1. cubic NiCr$_{2}$O$_{4}$: PBE+U spin moment of Ni 1.69 μB, spin moment of Cr 2.48 μB; vs measured: NiCr2O4 (Fddd): ordered moment 1.83 μB (for Ni, 2 K, neutron powder diffraction), ordered moment 1.49 μB (for Cr, 2 K, neutron powder diffraction)
2. NiPS$_{3}$ (space group C2/m, No. 12): HSE06+D3 (remark: D3 may have made this false) spin moment of Ni 1.53 μB; vs measured: ordered moment 1.05 μB (monoclinic layered honeycomb, for Ni, quoted from earlier experiment)
3. α-NiS (space group P6$_{3}$/mmc, No. 194): r2SCAN+rVV10 spin moment of Ni 1.19 μB; vs measured: ordered moment 1.5 μB (B8, for Ni, 0 K)
4. BaNiF4 (space group Cmc21): r2SCAN0 spin moment of Ni 1.76 μB; vs measured: ordered moment 1.96 μB (orthorhombic, for Ni, 4.2 K)
5. O'3-NaNiO2 (space group C2/m): PBE0 spin moment of Ni 0.88 μB; vs measured: ordered moment 1 μB (monoclinic Jahn-Teller distorted layered structure, powder, for Ni, neutron diffraction)
6. face-centered cubic Ni: HSE06 hybrid DFT spin moment of Ni 1.03 μB; vs measured: ordered moment 0.6 μB (fcc, for Ni, 0 K, neutron diffraction)
7. CdCl2-type NiCl$_{2}$: r2SCAN+D3 spin moment of Ni 1.59 μB; vs measured: ordered moment 2.11 μB (for Ni)
8. Heusler Ni2MnSn (space group Fm-3m): BLYP spin moment of Ni 0.23 μB, spin moment of Mn 3.58 μB
9. Heusler Ni2TiGa (space group Fm-3m): r2SCAN-L spin moment of Ni 0.00 μB, spin moment of Ti 0.00 μB
10. inverse spinel NiFe$_{2}$O$_{4}$ (space group Imma, No. 74): BEEF-vdW spin moment of Ni 1.44 μB, spin moment of Fe 3.64 μB; vs measured: NiFe2O4 (Fd-3m): ordered moment 2.22 μB (for Ni, octahedral site, neutron diffraction); NiFe2O4 (inverse spinel, Fd-3m): ordered moment 4.86 μB (for Fe, tetrahedral A site, neutron diffraction)
11. NiO (space group Fm-3m, No. 225): r2SCAN+rVV10 spin moment of Ni 1.57 μB; vs measured: ordered moment 1.77 μB (for Ni)
12. hexagonal Ni$_{2}$P: r2SCAN-L spin moment of Ni 0.00 μB
13. Ni3TeO6 (space group R3): r2SCAN meta-GGA spin moment of Ni 1.64 μB; vs measured: ordered moment 2.03 μB (for Ni, neutron powder diffraction)
14. Ni3P (space group I-4): PBE+U spin moment of Ni 0.96 μB
15. Ni3(BO3)2 (space group Pnnm): r2SCAN meta-GGA spin moment of Ni 1.66 μB
16. perovskite KNiF$_{3}$ (space group Pm-3m, No. 221): vdW-DF2 spin moment of Ni 1.58 μB; vs measured: ordered moment 1.9 μB (perovskite, for Ni, neutron diffraction)
17. 6H-B phase of Ba$_{3}$NiSb$_{2}$O$_{9}$: BLYP spin moment of Ni 1.46 μB
18. MgNi3C (space group Pm-3m): r2SCAN meta-GGA spin moment of Ni 0.16 μB
19. NiTa$_{2}$O$_{6}$ (space group P4$_{2}$/mnm, No. 136): optB88-vdW spin moment of Ni 1.54 μB; vs measured: ordered moment 1.6 μB (for Ni, 1.5 K, neutron powder diffraction)
20. orthorhombic La$_{4}$Ni$_{3}$O$_{10}$ (space group Cmce, No. 64): vdW-DF3-opt2 spin moment of Ni 0.43 μB
21. Heusler Ni$_{2}$MnIn: r2SCAN+D3 spin moment of Ni 0.51 μB, spin moment of Mn 3.82 μB; vs measured: ordered moment 0.2 μB (for Ni, 50 K, neutron powder diffraction), ordered moment 3.7 μB (for Mn, 15 K, XMCD)
22. Ni$_{2}$SiO$_{4}$ (space group Fd-3m, No. 227): DFT-LDA spin moment of Ni 1.48 μB; vs measured: Ni2SiO4 (Pnma): ordered moment 2.03 μB (for Ni, 2 K, neutron powder diffraction)
23. Ni$_{2}$TiAl (space group Fm-3m, No. 225): vdW-DF-cx spin moment of Ni 0.00 μB
24. gamma-Ni$_{31}$Si$_{12}$: r2SCAN0 spin moment of Ni 1.35 μB